Cs3FeO4 (space group I4/mmm) by DFT-PBEsol → largest atomic spin magnetic moment 2.888 μ_B
MnFe2Sn (space group P4/mmm) by hybrid DFT (HSE06) → largest atomic spin magnetic moment 4.087 μ_B
Sr3Fe2Ge4O14 (space group C2) by PBE+U → largest atomic spin magnetic moment 4.280 μ_B
CaCr2S4 (space group P2/m), ++− spin pattern by LDA+U → largest atomic spin magnetic moment 2.870 μ_B, energy relative to the ferromagnetically initialized state -0.334 meV per Cr atom
Rb2MnI6 (space group Fm-3m) by hybrid DFT (HSE06) → largest atomic spin magnetic moment 4.046 μ_B
Sr2RuAlO6 (space group Fm-3m) by BEEF-vdW (remark: not the ground state) → largest atomic spin magnetic moment 1.861 μ_B
SrMnCl4 (space group P2/m), on the lattice of CaMnCl4 by hybrid DFT (HSE06) → largest atomic spin magnetic moment 4.571 μ_B
Tl2MnSnTe4 (space group I-42m), biaxially strained by +2% in the (001) plane, cell otherwise fixed by hybrid DFT (HSE06) → largest atomic spin magnetic moment 4.488 μ_B
Sc2RuAlO6 (space group R-3) by rSCAN → largest atomic spin magnetic moment 0.852 μ_B
H2NiO2 (space group C2/m) by DFT (LDA) → largest atomic spin magnetic moment 1.528 μ_B [observed: H2NiO2 (beta, brucite type, P-3m1): ordered moment 2 μB (powder, for Ni, neutron diffraction)]
BaLa2Mn2O7 (space group Cmcm) by PBE+U → largest atomic spin magnetic moment 3.990 μ_B
Cr3AgSe8 (space group C2/m), (010)-layered antiferromagnetic order by HSEsol → largest atomic spin magnetic moment 3.221 μ_B
1T-Gd2CCl2 by HSE06+D3(BJ) → largest atomic spin magnetic moment 7.011 μ_B
SrMg2NiF8 (space group P2/m), spin spiral with a rotation angle of 120° by DFT-PBEsol → largest atomic spin magnetic moment 1.652 μ_B, total energy relative to the ferromagnetically initialised calculation -0.619 meV per Ni atom
Mg2Al2MnS6 (space group C2/m) by TASK → largest atomic spin magnetic moment 4.522 μ_B
AmCl2 (space group P21/c) by hybrid DFT (HSE06) → largest atomic spin magnetic moment 6.903 μ_B
GdInS2 (space group R-3m) by MS1 → largest atomic spin magnetic moment 6.840 μ_B
Na2SrMnP2O8 (space group P-3m1) by DFT-PBEsol → largest atomic spin magnetic moment 4.475 μ_B
MnNiS2O8 (space group P-3m1) by PBEsol+U → largest atomic spin magnetic moment 4.733 μ_B
Cu2Cr3SbSe8 (space group R-3m), ++− spin pattern by AM05 → largest atomic spin magnetic moment 2.935 μ_B, energy relative to the ferromagnetically initialized state 60.09 meV per Cr atom
GdSiO (space group R-3m) by DFT-PBEsol → largest atomic spin magnetic moment 6.755 μ_B
VBr2I (space group Ama2), up-down-up-down spin configuration by r²SCAN+D3(BJ) → largest atomic spin magnetic moment 1.786 μ_B, E − E(FM start) 25.20 meV per V atom
Mn2IrO4 (space group Imma), Imma ordering, 46% unlike pairs by DFT (LDA) (remark: not the ground state) → largest atomic spin magnetic moment 4.315 μ_B
gallium ferrite (space group P6_3/mmc), up-down-up-down spin configuration by r²SCAN-L → largest atomic spin magnetic moment 4.052 μ_B, energy relative to the FM-initialized state -3.114 meV per Fe atom [observed: FeGaO3 (Pna21): ordered moment 3.9 μB (for Fe, Fe1 site)]